Cs2LiAg3F12 [R-3] | DFT-r2SCAN | volume: 16.6 Å³/atom
W₂V₃O₁₂ [Pbcn] | r²SCAN+U | volume: 15.9 Å³/atom
BiMn₄Sb₃ [Pmm2] | DFT-r2SCAN | volume: 22.3 Å³/atom
PdInIrO6 [P-31c] | DFT-r2SCAN | volume: 11.6 Å³/atom
In₂Zr₆C [P4/mmm] | DFT-r2SCAN | volume: 20.6 Å³/atom
Cs2AgGeCl5 [Cmc21] | r²SCAN+rVV10 | volume: 30.8 Å³/atom
MoTi₂Hf [P4/mmm] | DFT-r2SCAN | volume: 17.8 Å³/atom
NaZnPO₄ (sodium zinc orthophosphate) [I-4] | DFT-r2SCAN | volume: 13.7 Å³/atom; vs expt.: NaZnPO4 (P21/c): volume = 12.75 Å³/atom (diffraction)
AlPdO₂ [P6₃/mmc] | DFT-r2SCAN | volume: 10.4 Å³/atom
Ba2Pt4CuSb3 [P-4m2] | DFT-r2SCAN | volume: 23.1 Å³/atom
C₇H₉N [P4₃] | r²SCAN+rVV10 | volume: 8.4 Å³/atom
Bi₂SiO₅ (bismuth metasilicate) [Pnma] | DFT-r2SCAN | volume: 14.4 Å³/atom
Na2PbPaCl8 [P2/m] | r²SCAN+rVV10 | volume: 28.8 Å³/atom
CaNaAs [F-43m] | r²SCAN+rVV10 | volume: 27.3 Å³/atom
Ca₂SbAt [R-3m] | r²SCAN+rVV10 | volume: 35.4 Å³/atom
Mn₂LiNaBr₆ [R3] | r²SCAN+U+rVV10 | volume: 25.4 Å³/atom